| Formula | Symmetry | Case | Theory | Remark | Result | experimental value |
|---|---|---|---|---|---|---|
| WC-type VN | - | - | PET-OMAD-S (machine-learned potential) | - | average volume per atom 8 Å^3/atom | VN (Fm-3m): volume 8.77 Å³/atom (diffraction) |
| La2ScGaO6 | Fm-3m | - | B3LYP | - | calculated band gap 5.0 eV | - |
| Ag1 Cs4 Li1 O8 V2 | Cm, monoclinic | uniaxial strain ε = +1.5% along [100] | GGA-PBEsol | - | calculated band gap 3.1 eV | - |
| Nb1 O4 V1 | Cmmm, orthorhombic | -4.5% uniaxial deformation along [100], cell otherwise fixed | GGA-PBE | - | total magnetic moment per atom 0.3 μB per atom | - |
| RbSr3AsSe2 | P4/mmm | -1% biaxial strain in the (001) plane | r²SCAN | - | average volume per atom 36 Å^3/atom | - |
| FeB-type HfSi | - | - | BLYP | - | near-Fermi-level density of states (DOS, window half-width ≈ 0.2 eV) 0.225 states/eV per atom | - |
| C1 O2 | P213, cubic | - | GGA-PBEsol | - | average volume per atom 11 Å^3/atom | C1 O2 (Pa-3): volume 14.82 Å³/atom (150 K, diffraction) |
| Cs1 F4 Mn1 | P4/n, tetragonal | - | PBE+U | - | average volume per atom 18 Å^3/atom | volume 17.45 Å³/atom (293 K, diffraction) |
| Ni3 Pt1 Si1 Ti1 | P3m1, trigonal | - | GGA-PBEsol | - | near-Fermi-level density of states (DOS, window half-width ≈ 0.4 eV) 0.716 states/eV per atom | - |
| MgZnCl4 | C2/m | +3.6% biaxial strain in the (100) plane, other dimensions held | PBE+D3(BJ) | doubtful | reciprocal of the direction-averaged inverse hole effective mass 1.367 m_0 | - |
| hexagonal ZnSe | - | - | GGA-PBEsol | - | density 5.336 g/cc; mean NN distance 2.442 Å; a-axis lattice constant 3.982 Å; c-axis length 6.543 Å; average Se-site bond length (4 nearest neighbors) 2.444 Å | density 5.26 g/cm³ (wurtzite, 300 K), a = 3.996, c = 6.55 Å (wurtzite) |
| SnGeSiO6 | P2 | - | GGA-PBE | doubtful | reciprocal of the direction-averaged inverse hole effective mass 2.997 m_0 | - |